Computed values

rock-salt zirconium mononitride was studied in mBEEF, where its volume per atom equals 11.9 Å³/atom. In the lab, it shows a volume of 11.99 Å³/atom (diffraction).

GaAlN₂ (space group P3m1, no. 156) (periodic 3/3 multilayer) was studied in DFT-LDA, where its volume per atom equals 10.9 Å³/atom.

SrAsH (space group R3m, no. 160) was studied in PBEsol+D3(BJ), where its volume per atom equals 20.4 Å³/atom.

Within r²SCAN, GaAuCuLaGe (space group Imm2, no. 44) (periodic 3/3 multilayer) is found to have a volume per atom of 19.6 Å³/atom.

Sc₂GeTe (space group R-3m, no. 166) was studied in GGA-PBEsol, where its volume per atom equals 22.5 Å³/atom.

HgZnBa₂O₄ (space group P2₁/m, no. 11) (periodic 2/2 multilayer) was studied in GGA-PBEsol, where its volume per atom equals 22.5 Å³/atom.

Within r2SCAN-L, Cu₂C₂N₂SeS (space group P3m1, no. 156) (periodic 1/1 multilayer) is found to have a volume per atom of 18.4 Å³/atom.

Within r²SCAN, TiRbKCl₅ (space group Pmmm, no. 47) (periodic 1/1 multilayer) is found to have a volume per atom of 30.0 Å³/atom.